First-principles data

According to DFT-LDA, AgCr4AlS8 in F-43m (remark: not the ground state; doubtful: the moment doesn't fit the electron count, so bands are partly filled on this k-mesh) has a highest spin moment of any atom of 2.713 μB.

At the DFT-LDA level, a 2D form of Hf₃S₃Se₂Te in R3, #146 (1 layer) (remark: doubtful: it includes the strain energy of another functional's geometry) shows a heat of formation of -1.42 eV atom⁻¹.

At the SevenNet-l3i5 (machine-learned potential) level, Cs₂PbGe₂Te₄ in C2/m, #12 shows a bulk modulus B0 of 19 GPa.

According to GGA-PBEsol, MgBe2Te3 in Cc has a directional harmonic mean hole mass ⟨1/mh*⟩⁻¹ of 0.359 mₑ, a Voigt–Reuss–Hill shear modulus of 25.22 GPa, a Hill-averaged Young's modulus of 64.84 GPa, a VRH Poisson's ratio of 0.285 and a polycrystalline longitudinal sound velocity of 4.255 km/s.

According to RPA@r2SCAN, AlInN2 in P4/mmm has an enthalpy of mixing ΔH_mix from the Fm3̄m end members InN and AlN of 285.3 meV per atom.

Measurements on CaGeO3 (Pnma) find a volume of 10.32 Å³/atom (diffraction). According to MACE-MPA-0 (machine-learned potential), CaGeO₃ perovskite in Pnma, #62 has a V/N of 10.8 Å3/atom.

At the HSE06@PBE level, a (010)-oriented ordered Ga₀.₅Al₀.₅N surface in Cm, #8 (4.7 Å film) shows an E_vac − E_CBM of 3.44 eV.

According to HISS, As substituting for Ge in Mg3PdAl3Ge2 in P-62m (8.33% As) has a mean density of states in a window of roughly ±0.4 eV centred on EF of 0.158 states/eV per atom.

According to HSE, KRbTiBrCl₅ in Imm2, #44 has a heat of formation of -1.88 eV atom⁻¹.

At the PBEsol+DMFT level, TaFe3 in Pm-3m shows a max. long-lived d moment (PM state) of 0.741 μB, a largest instantaneous d-shell magnetic moment of 1.887 μB and a quasi-particle mass in units of the bare band mass of 2.071.

At the r2SCAN+SOC level, Be substituting for Al in MoAl12 in Im-3 (1 in 48) (remark: doubtful) shows an energy of substitution of 0.89 eV.

According to HSE, Na₂SnBr₄ in Cmmm, #65 has an a of 8.522 angstrom, a b-axis length of 12.24 angstrom and a lattice parameter c of 4.311 angstrom.

At the optB88-vdW level, Cl_S (site 1 of 6) in TaMoS₃Te in Pm, #6 (1 in 12) shows a mean density of states in a window of roughly ±0.4 eV centred on EF of 0.502 states/eV per atom.

According to GGA-PBEsol, a (010)-oriented In₃AlN₃P surface in Cm, #8 (3.6 Å film) has a vacuum work function of 4.36 eV.

At the HSE06+D3 level, a 2D form of WMo₃Se₄Te₄ in Cm, #8 (1 layer) shows a cleavage energy of 0.37 J m⁻².

According to HSE, neutral Nᵢ in BaLa₈Ir₄ in P1̄, #2 (26-atom cell, from the pure elements) (remark: doubtful: it includes the strain energy of another functional's geometry) has an energy of formation of -1.40 eV.

At the HSE level, TaNb₂Mo₂W₆ in Cm, #8 (remark: doubtful: it includes the strain energy of another functional's geometry) shows a heat of formation of -0.08 eV atom⁻¹.

At the r2SCAN+SOC level, Mg₂Pd₈Zn in Cmmm, #65 shows a mean density of states in a window of roughly ±0.4 eV centred on EF of 0.693 states/eV per atom.

According to GGA-PBEsol, Al4TeS5 in Imm2 has an electron effective mass of 0.38 mₑ.

At the r²SCAN level, Pb_Ta in TaSi₂ in P3₂12, #153 (1 in 9) shows an a of 4.800 angstrom, a lattice parameter c of 6.727 angstrom, a mean distance between the dopant and its 10 nearest neighbours of 2.875 angstrom and a change in cell volume per atom of 3.983 %.

At the r²SCAN level, Cs4Sn2Br3ClI4 in C2/m shows a V/N of 45.8 Å3/atom.

According to HSE, ZrPd₂In in Fm3̄m, #225 has a mean density of states in a window of roughly ±0.2 eV centred on EF of 0.537 states/eV per atom and a mean Fermi velocity ⟨vF⟩ of 4.895 10⁵ m/s.

At the HSE level, a (112̄0)-oriented Zr₂S surface in P3̄m1, #164 (3.5 Å film) shows a mean density of states in a window of roughly ±0.2 eV centred on EF of 1.067 states/eV per atom.

According to PBEsol+D3(BJ), MgCdZnSe3 in Imm2 (remark: doubtful: it includes the strain energy of another functional's geometry) has a heat of formation of -0.72 eV atom⁻¹.

At the GGA-PBEsol level, As_Te in AgCu₂SbTe₄ in I4̄2m, #121 (1 in 20) shows a mean density of states in a window of roughly ±0.4 eV centred on EF of 0.370 states/eV per atom.

At the GGA-PBEsol level, a (100)-oriented Ag₂F₅ surface in C2/c, #15 (13.5 Å film) shows a mean density of states in a window of roughly ±0.2 eV centred on EF of 0.401 states/eV per atom.

According to HSE, BaAlSnH in P3m1, #156 has a V/N of 24.3 Å3/atom.

At the GGA-PBEsol level, Ag5SnP2Se8 in P1 (far pair) shows a shortest Sn–Sn distance of 5.103 angstrom.

At the r²SCAN level, K₂Ni₃Se₄ in Fddd, #70 shows a calculated bandgap energy of 0.63 eV.

At the HSE level, a (101)-oriented Ca₅Ag surface in P4/mmm, #123 (11.0 Å film) shows a vacuum work function of 2.78 eV.

According to HSE, neutral v_O (site 3 of 4) in KLuW₂O₈ in C2/c, #15 (48-atom cell) has a calculated largest gap near EF of 3.868 eV and a calculated energy gap between occupied and unoccupied states of 0.961 eV.

According to r²SCAN, neutral v_K in B1 KCl (32-atom cell, K-rich) has an energy of formation of 5.86 eV.